Calculations on AlAsCo2Ta2 (space group Pmn2_1, orthorhombic) with DFT-r2SCAN yield a volume of 15 Å³ per atom.

Calculations on 1T-NbSe2 (space group P-3m1, trigonal) (+1.2% [1-100] uniaxial strain) with r²SCAN+D3(BJ) yield a volume of 22 Å³ per atom. Experiment gives unstrained NbSe2 (P-6m2) a volume of 21.56 Å³/atom (diffraction).

Calculations on Cu4Sn2Sr (space group I4/mcm, tetragonal) (ε_biax = -1.2% in the (001) plane) with DFT-r2SCAN yield a volume of 18 Å³ per atom.

With DFT-PBEsol, we obtain for Ag5Hf2 (space group I4/mmm, tetragonal) a volume of 18 Å³ per atom.

With PET-OMat-S (machine-learned potential), we obtain for Co5Mn3 (space group Pmm2, orthorhombic) (ε_biax = +4.5% in the (001) plane) a volume of 11 Å³ per atom.

With DFT (LDA), we obtain for hcp Mg (space group P6_3/mmc, hexagonal) (ε_biax = +2% in the (0001) plane) (remark: doubtful: the k-mesh, or the interpolation on it, may be too coarse) a volume of 22 Å³ per atom. When unstrained Mg (P63/mmc) is measured, the volume is 23.79 Å³/atom (diffraction).

Calculations on CdMg2Se4Sn (space group C2, monoclinic) with DFT-PBEsol yield a volume of 23 Å³ per atom.

With rev-vdW-DF2, we obtain for PtS4V (space group P2/m, monoclinic) a volume of 18 Å³ per atom.

With PET-OMat-S (machine-learned potential), we obtain for Mn12Si5 (space group R32, rhombohedral) a volume of 12 Å³ per atom.

Calculations on Bi3Sb2ScSe9 (space group P3m1, trigonal) with HSE06+D3 yield a volume of 28 Å³ per atom.

Calculations on S6Se4Sn3Ti2 (space group P3m1, trigonal) with PET-OMat-S+D3(BJ) (machine-learned potential) yield a volume of 22 Å³ per atom.

With DFT-PBEsol, we obtain for Fr4AgBr3 (space group Cmmm) a volume of 50 Å³ per atom.

With PBEsol+D3(BJ), we obtain for Ag2BiCl4S2Sb (space group Amm2, orthorhombic) a volume of 22 Å³ per atom.

Calculations on B2Ce3N3Ni2 (space group I4/mmm, tetragonal) (ε_biax = +1% in the (001) plane) with PET-OMat-S (machine-learned potential) yield a volume of 13 Å³ per atom. As measured, unstrained B2Ce3N3Ni2 (I4/mmm) has a volume of 13.01 Å³/atom (diffraction).

Calculations on AsBiGa2Sn4 (space group Aem2, orthorhombic) with PET-OMat-S (machine-learned potential) yield a volume of 33 Å³ per atom.

Calculations on Mn4FeRu3Ni4Sn4 (space group P-43m) with DFT-PBEsol yield a volume of 14 Å³ per atom.

Calculations on CrCs2H6Li (space group P-3m1, trigonal) (AFM, alternating (0001) planes) with DFT-PBEsol yield a volume of 16 Å³ per atom.

With PET-OMat-S (machine-learned potential), we obtain for MgCdBeSnS4 (space group I-4) a volume of 23 Å³ per atom.

With PET-OMAD-S (machine-learned potential), we obtain for CdHg2MgSe4 (space group P3m1, trigonal) (ε_biax = -3% in the (0001) plane) a volume of 27 Å³ per atom.

With PET-MAD-S 1.6+D3(BJ) (machine-learned potential), we obtain for O4Ru (space group C2/c, monoclinic) (at 1.5 GPa) a volume of 14 Å³ per atom.

With DFT-r2SCAN, we obtain for Al2CuNi (space group Imm2, orthorhombic) (ε_biax = +1% in the (001) plane) a volume of 13 Å³ per atom.

With DFT-HSE06, we obtain for O8Pb5Sn3 (space group Cm, monoclinic) a volume of 20 Å³ per atom.

With DFT-r2SCAN, we obtain for Sc4ZnCdGa2 (space group P4/mmm) a volume of 19 Å³ per atom.

With SCAN+rVV10, we obtain for CO2 (space group P4_2/mnm, tetragonal) (at 1.5 GPa) a volume of 12 Å³ per atom. Experimentally, CO2 (Pa-3) at ambient pressure has a volume of 14.82 Å³/atom (150 K, diffraction).